Lattice constant c: theory against experiment

EuRu2P2 (I4/mmm)
- calculated, PBEsol: 9.899 Å
- lab: 10.772 Å (X-ray diffraction)

RbSrCO3F (P-6m2)
- calculated, r2SCAN: 4.794 Å
- lab: 4.79 Å

La3AgSiS7 (P63)
- calculated, r2SCAN: 5.816 Å
- calculated, PBE: 5.835 Å
- lab: 5.76 Å (hexagonal)
- lab: 5.785 Å (hexagonal)

Y7FeI12 (R-3)
- calculated, r2SCAN: 10.8 Å
- lab: 10.661 Å (single crystal, single-crystal X-ray diffraction)

KNdO2 (R-3m)
- calculated, PBEsol: 18.5 Å
- calculated, PBE: 18.79 Å
- lab: 18.65 Å (α-NaFeO2 type, X-ray powder diffraction)

trigonal Se
- calculated, r2SCAN: 4.992 Å
- calculated, PBE: 5.049 Å
- calculated, HSE06+D3: 4.898 Å
- lab: 4.959 Å (grey hexagonal)

CeGeO4 (I41/a)
- calculated, PBEsol: 11.14 Å
- lab: 11.167 Å (scheelite type)
- lab: 11.17 Å (scheelite type)

TlCoCl3 (P63/mmc)
- calculated, PBEsol: 5.692 Å
- calculated, r2SCAN: 5.917 Å
- lab: 5.981 Å (X-ray powder photographs)

YbPO4 (I41/amd)
- calculated, PBEsol: 5.984 Å
- calculated, r2SCAN: 5.974 Å
- calculated, PBE: 6.048 Å
- lab: 5.98 Å (zircon)
- lab: 5.966 Å (tetragonal)

Ca2Cu6P5 (I4/mmm)
- calculated, PBE: 24.64 Å
- calculated, r2SCAN: 24.45 Å
- lab: 24.663 Å (tetragonal, single and double Cu-P layers, 300 K, powder XRD)
- lab: 24.657 Å

K2HgSnSe4 (I-42m)
- calculated, PBEsol: 6.971 Å
- calculated, r2SCAN: 7.053 Å
- calculated, HSE06: 7.06 Å
- lab: 6.95 Å (diffraction)

CaLa2Cu2O6 (I4/mmm)
- calculated, PBEsol: 19.17 Å
- calculated, r2SCAN: 19.36 Å
- lab: 19.517 Å